Computed values

With r²SCAN, we obtain for LiCuIn₂Se₄ (I-4) a mean atomic volume of 25 Å^3/atom.

Calculations on CdZn₃S₄ (I-42m) with r2SCAN+rVV10 yield a mean atomic volume of 21 Å^3/atom.

Calculations on FeVMoO7 (P-1) with r2SCANh yield a mean atomic volume of 14 Å^3/atom. Measurements on it find a volume of 14.30 Å³/atom (153 K, diffraction).

Calculations on Ni2Te4I (C2) with r2SCAN+rVV10 yield a mean atomic volume of 26 Å^3/atom.

With r²SCAN, we obtain for ZrIrAs (Pnma) a mean atomic volume of 17 Å^3/atom.

With r²SCAN, we obtain for Mg3NiRh2 (Cmmm) a mean atomic volume of 14 Å^3/atom.

With r²SCAN, we obtain for mullite-type Bi₂Fe₄O₉ a mean atomic volume of 14 Å^3/atom. Experimentally, Bi2Fe4O9 (Pbam) has a volume of 13.43 Å³/atom (diffraction).

Calculations on B20 PtGa with r²SCAN yield a mean atomic volume of 15 Å^3/atom.

With r2SCANh, we obtain for Bi₃Ta₁₂O₃₂(AsO₄) (Cm) a mean atomic volume of 13 Å^3/atom.

Calculations on AgInGeS4 (I-4) with r2SCAN+rVV10 yield a mean atomic volume of 23 Å^3/atom.

With HSEsol, we obtain for LaCuO₃ (R-3c) a mean atomic volume of 11 Å^3/atom. Measurements on LaCuO3 (R-3c) find a volume of 11.54 Å³/atom (diffraction).

With GGA-PBEsol, we obtain for ThCr2Si2-type SmCo₂Si₂ a mean atomic volume of 15 Å^3/atom.

Calculations on MgNiSb₂ (P-3m1) with r²SCAN yield a mean atomic volume of 21 Å^3/atom.

With r²SCAN, we obtain for perovskite NdLuO₃ a mean atomic volume of 14 Å^3/atom.

Calculations on TmAu₄ (I4/m) with r²SCAN yield a mean atomic volume of 19 Å^3/atom.

Calculations on Cu₅Sc₅O₁₃ (P1) with r²SCAN yield a mean atomic volume of 12 Å^3/atom.

With r2SCAN+rVV10, we obtain for HgBiSb (P3m1) a mean atomic volume of 30 Å^3/atom.

With r2SCAN+rVV10, we obtain for spinel magnesium indium selenide a mean atomic volume of 26 Å^3/atom.

With HSE, we obtain for RaIn₂P₂ (P6₃/mmc) a mean atomic volume of 29 Å^3/atom.

Calculations on Ag16Hg7RuSi8O32 (P1) with r2SCANh yield a mean atomic volume of 14 Å^3/atom.

Calculations on La3GaTe2 (Fddd) with r²SCAN yield a mean atomic volume of 34 Å^3/atom.

With r²SCAN, we obtain for ThB₂C (R-3m) a mean atomic volume of 12 Å^3/atom.

With r²SCAN, we obtain for HgZn15Si8O40 (P1) a mean atomic volume of 14 Å^3/atom.

With r2SCAN+rVV10, we obtain for InSb₃Te₆ (P2₁/m) a mean atomic volume of 34 Å^3/atom.